Calculated properties

zinc blende HgSe (space group F4̄3m, no. 216) by HSEsol -> isotropic shear modulus 16.7 GPa, E (polycrystalline average) 45.6 GPa, isotropic Poisson ratio ν 0.365, C11 68.5 GPa, C12 50.3 GPa, C13 50.3 GPa [lab value: shear modulus = 14.8 GPa (isotropic average of measured elastic constants), Poisson's ratio = 0.361 (isotropic average of measured elastic constants), C11 = 61 GPa (300 K), C12 = 46.4 GPa (ultrasonic)]
HT-LiCoO₂ by HSE06+D3 -> isotropic shear modulus 117 GPa, E (polycrystalline average) 288 GPa, isotropic Poisson ratio ν 0.235, C11 443 GPa, C12 115 GPa, C13 75.0 GPa [lab value: shear modulus = 80 GPa (pulse-echo ultrasound), Young's modulus = 198 GPa (pulse-echo ultrasound), Poisson's ratio = 0.24 (pulse-echo ultrasound)]
L12 FeNi3 (space group Pm-3m) by OFR2 -> isotropic shear modulus 107 GPa, E (polycrystalline average) 277 GPa, isotropic Poisson ratio ν 0.298, C11 320 GPa, C12 183 GPa, C13 183 GPa [lab value: C11 = 246 GPa (298 K), C12 = 148 GPa (298 K)]
pyrochlore Y₂Ti₂O₇ by HSEsol -> isotropic shear modulus 118 GPa, E (polycrystalline average) 300 GPa, isotropic Poisson ratio ν 0.270, C11 386 GPa, C12 134 GPa, C13 134 GPa [lab value: C11 = 329.5 GPa (single crystal, resonant ultrasound spectroscopy)]
rutile-type ZnF₂ by PBE0 -> isotropic shear modulus 38.8 GPa, E (polycrystalline average) 104 GPa, isotropic Poisson ratio ν 0.341, C11 127 GPa, C12 92.8 GPa, C13 89.7 GPa [lab value: shear modulus = 39.4 GPa, Poisson's ratio = 0.334 (rutile, 296 K, Hill average from single-crystal elastic constants, ultrasonic pulse), C11 = 125.5 GPa, C12 = 91.8 GPa, C13 = 83 GPa]
phenakite (Be₂SiO₄) by LDA -> isotropic shear modulus 99.2 GPa, E (polycrystalline average) 254 GPa, isotropic Poisson ratio ν 0.282, C11 332 GPa, C12 146 GPa, C13 97.7 GPa [lab value: shear modulus = 98.9 GPa (phenacite, single crystal, 298 K, isotropic average), C11 = 341.9 GPa (phenacite, single crystal, 298 K), C12 = 148 GPa (phenacite, single crystal, 298 K), C13 = 136 GPa]
pyrite FeS₂ (space group Pa3̄, no. 205) by PBE0 -> isotropic shear modulus 140 GPa, E (polycrystalline average) 310 GPa, isotropic Poisson ratio ν 0.110, C11 367 GPa, C12 14.9 GPa, C13 14.9 GPa [lab value: shear modulus = 125.7 GPa (295 K, Voigt-Reuss-Hill average of measured elastic constants), Young's modulus = 299.9 GPa (pyrite), Poisson's ratio = 0.15 (pyrite), C11 = 362 GPa (pyrite, single crystal), C12 = 32 GPa (single crystal, x-ray thermal diffuse scattering)]
zinc blende AlSb by HSE06+D3 -> isotropic shear modulus 33.7 GPa, E (polycrystalline average) 85.5 GPa, isotropic Poisson ratio ν 0.270, C11 92.5 GPa, C12 46.6 GPa, C13 46.6 GPa [lab value: shear modulus = 32.5 GPa (isotropic average), Young's modulus = 83 GPa (polycrystal, 298 K), Poisson's ratio = 0.33 (zincblende), C11 = 88 GPa, C12 = 44.3 GPa (cubic ZnS structure)]
PbFeO(BO₃) (space group Pnma, no. 62) by r2SCAN -> isotropic shear modulus 35.9 GPa, E (polycrystalline average) 91.7 GPa, isotropic Poisson ratio ν 0.277, C11 61.2 GPa, C12 38.3 GPa, C33 118 GPa
CoPt₃ (space group Pm3̄m, no. 221) by PBE -> isotropic shear modulus 91.2 GPa, E (polycrystalline average) 242 GPa, isotropic Poisson ratio ν 0.326, C11 322 GPa, C12 186 GPa, C13 186 GPa [lab value: C11 = 297 GPa (L12 ordered (Cu3Au type), single crystal, 300 K, inelastic neutron scattering)]
CuAl2-type Zr₂Ni by LAK -> isotropic shear modulus 16.2 GPa, E (polycrystalline average) 46.2 GPa, isotropic Poisson ratio ν 0.431, C11 147 GPa, C12 135 GPa, C13 76.9 GPa [lab value: C11 = 159 GPa (CuAl2 (C16) type), C12 = 128.2 GPa (single crystal, 293 K), C13 = 85.7 GPa (single crystal, 293 K); Zr2Ni (I4/mcm): Young's modulus = 76.82 GPa (polycrystal, film, nanoindentation)]
BiCuOSe (space group P4/nmm, no. 129) by vdW-DF3-opt2 -> isotropic shear modulus 33.1 GPa, E (polycrystalline average) 87.5 GPa, isotropic Poisson ratio ν 0.323, C11 146 GPa, C12 64.7 GPa, C13 60.7 GPa [lab value: Young's modulus = 76.5 GPa (298 K), Poisson's ratio = 0.25 (298 K)]
hexagonal MgB₂ by optB86b-vdW -> isotropic shear modulus 120 GPa, E (polycrystalline average) 284 GPa, isotropic Poisson ratio ν 0.182, C11 424 GPa, C12 57.2 GPa, C13 37.0 GPa [lab value: shear modulus = 115.3 GPa (ceramic, resonant ultrasound spectroscopy), Young's modulus = 385 GPa (single crystal, 60 mN load, inclusion grains in sintered sample, nanoindentation), Poisson's ratio = 0.183 (ceramic, resonant ultrasound spectroscopy)]
fcc Ir (space group Fm3̄m, no. 225) by revPBE+D3 -> isotropic shear modulus 252 GPa, E (polycrystalline average) 621 GPa, isotropic Poisson ratio ν 0.234, C11 650 GPa, C12 257 GPa, C13 257 GPa [lab value: shear modulus = 209 GPa (polycrystal, 298 K), Young's modulus = 538 GPa (293 K), Poisson's ratio = 0.26, C11 = 580 GPa (single crystal, 300 K), C12 = 242 GPa (fcc, 298 K)]
wurtzite BeO (space group P63mc) by r²SCAN+D4 -> isotropic shear modulus 170 GPa, E (polycrystalline average) 408 GPa, isotropic Poisson ratio ν 0.201, C11 469 GPa, C12 127 GPa, C13 87.1 GPa [lab value: shear modulus = 167 GPa (wurtzite), Young's modulus = 380 GPa (ceramic, 298 K), Poisson's ratio = 0.25 (ceramic, typical value), C11 = 460.6 GPa (bromellite, single crystal), C12 = 125 GPa (from X-ray data), C13 = 88.5 GPa (hexagonal)]
GdPdBi (space group F4̄3m, no. 216) by r²SCAN0 -> isotropic shear modulus 45.4 GPa, E (polycrystalline average) 116 GPa, isotropic Poisson ratio ν 0.282, C11 147 GPa, C12 60.1 GPa, C13 60.1 GPa [lab value: Young's modulus = 102 GPa (half-Heusler, polycrystal, PEM)]
Ca₄LaO(BO₃)₃ (space group Cm, no. 8) by r²SCAN+rVV10 -> isotropic shear modulus 41.1 GPa, E (polycrystalline average) 109 GPa, isotropic Poisson ratio ν 0.328, C11 161 GPa, C12 71.9 GPa, C13 88.5 GPa
rock-salt ZrC (space group Fm-3m) by r²SCAN+D4 -> isotropic shear modulus 174 GPa, E (polycrystalline average) 417 GPa, isotropic Poisson ratio ν 0.201, C11 480 GPa, C12 109 GPa, C13 109 GPa [lab value: shear modulus = 163.5 GPa (isotropic average), Young's modulus = 400 GPa (ceramic, typical value), Poisson's ratio = 0.2, C11 = 472 GPa (rock salt, single crystal), C12 = 100 GPa (roughly, at room temperature, from phonon dispersion curves)]
hawleyite (CdS) by vdW-DF-cx -> isotropic shear modulus 15.7 GPa, E (polycrystalline average) 43.2 GPa, isotropic Poisson ratio ν 0.380, C11 71.1 GPa, C12 54.3 GPa, C13 54.3 GPa [lab value: CdS (P63mc): shear modulus = 15 GPa, Young's modulus = 45 GPa; CdS (hexagonal, P63mc): Poisson's ratio = 0.38 (polycrystal, 293 K)]
cubic perovskite KNbO₃ by vdW-DF3-opt2 -> isotropic shear modulus 119 GPa, E (polycrystalline average) 295 GPa, isotropic Poisson ratio ν 0.237, C11 409 GPa, C12 75.0 GPa, C13 75.0 GPa [lab value: C11 = 255 GPa (cubic perovskite), C12 = 80 GPa (cubic perovskite)]
post-perovskite CaIrO₃ by r2SCAN -> isotropic shear modulus 81.3 GPa, E (polycrystalline average) 212 GPa, isotropic Poisson ratio ν 0.304, C11 419 GPa, C13 77.6 GPa, C33 357 GPa
B3 BeTe by optB88-vdW -> isotropic shear modulus 40.5 GPa, E (polycrystalline average) 98.3 GPa, isotropic Poisson ratio ν 0.214, C11 96.9 GPa, C12 37.6 GPa, C13 37.6 GPa [lab value: BeTe (F-43m): C11 = 89 GPa (film, Raman frequencies of folded acoustic phonons)]
Ti3GeC2 (space group P63/mmc) by PBE+D3 -> isotropic shear modulus 142 GPa, E (polycrystalline average) 341 GPa, isotropic Poisson ratio ν 0.202, C11 379 GPa, C12 97.1 GPa, C13 103 GPa [lab value: shear modulus = 142 GPa (300 K, ultrasonic pulse echo), Young's modulus = 323 GPa (ceramic), Poisson's ratio = 0.196 (polycrystal, 298 K, resonant ultrasound spectroscopy)]
Ca2MgSi2O7 (space group P-421m) by r²SCAN0 -> isotropic shear modulus 42.6 GPa, E (polycrystalline average) 112 GPa, isotropic Poisson ratio ν 0.315, C11 166 GPa, C12 92.3 GPa, C13 56.6 GPa [lab value: C11 = 175 GPa (295 K, piezoelectric resonance), C13 = 66 GPa (295 K, piezoelectric resonance)]
Nb4AlC3 (space group P63/mmc) by revPBE -> isotropic shear modulus 145 GPa, E (polycrystalline average) 353 GPa, isotropic Poisson ratio ν 0.220, C11 416 GPa, C12 119 GPa, C13 123 GPa [lab value: shear modulus = 127 GPa (413 MAX phase), Young's modulus = 306 GPa (413 MAX phase), Poisson's ratio = 0.2 (413 MAX phase)]
BaFeSi4O10 (space group P4/ncc) by vdW-DF3-opt2 -> isotropic shear modulus 25.9 GPa, E (polycrystalline average) 70.6 GPa, isotropic Poisson ratio ν 0.363, C11 144 GPa, C12 95.1 GPa, C13 60.5 GPa
magnesite (MgCO₃) by optB88-vdW -> isotropic shear modulus 68.5 GPa, E (polycrystalline average) 171 GPa, isotropic Poisson ratio ν 0.246, C11 257 GPa, C12 72.9 GPa, C13 58.1 GPa [lab value: shear modulus = 67.93 GPa (calcite type, 298 K, Hill average of single-crystal stiffnesses, ultrasonic pulse), Young's modulus = 169.7 GPa (magnesite), Poisson's ratio = 0.247 (magnesite), C11 = 259 GPa (magnesite, 298 K), C12 = 76 GPa (Brillouin scattering), C13 = 58.8 GPa (magnesite, 298 K)]
NbFeSb (space group F-43m) by HSE06 -> isotropic shear modulus 93.1 GPa, E (polycrystalline average) 240 GPa, isotropic Poisson ratio ν 0.291, C11 369 GPa, C12 103 GPa, C13 103 GPa
211 MAX phase V₂AlC by rev-vdW-DF2 -> isotropic shear modulus 135 GPa, E (polycrystalline average) 322 GPa, isotropic Poisson ratio ν 0.197, C11 343 GPa, C12 75.4 GPa, C13 108 GPa [lab value: shear modulus = 116 GPa, Young's modulus = 283 GPa (211 MAX phase), Poisson's ratio = 0.2 (211 MAX phase)]
ZnAl2O4 spinel (space group Fd-3m) by optB88-vdW -> isotropic shear modulus 104 GPa, E (polycrystalline average) 265 GPa, isotropic Poisson ratio ν 0.275, C11 285 GPa, C12 152 GPa, C13 152 GPa [lab value: shear modulus = 95.1 GPa (gahnite, Voigt-Reuss-Hill average, Brillouin scattering), Young's modulus = 242 GPa (spinel, ceramic, fully dense), C11 = 295 GPa (spinel, single crystal, 298 K, Brillouin scattering), C12 = 163 GPa (spinel, single crystal, 298 K, Brillouin scattering)]
Bi₂MnTe₄ (space group R3̄m, no. 166) by PBE+D3 (remark: D3 may have made this false) -> isotropic shear modulus 22.2 GPa, E (polycrystalline average) 55.9 GPa, isotropic Poisson ratio ν 0.260, C11 72.5 GPa, C12 22.9 GPa, C13 27.9 GPa
orthorhombic perovskite NaMgF₃ by B3LYP -> isotropic shear modulus 44.3 GPa, E (polycrystalline average) 110 GPa, isotropic Poisson ratio ν 0.248, C11 139 GPa, C12 42.2 GPa, C13 48.4 GPa [lab value: shear modulus = 46.7 GPa (orthorhombic perovskite, single crystal, 298 K, isotropic average)]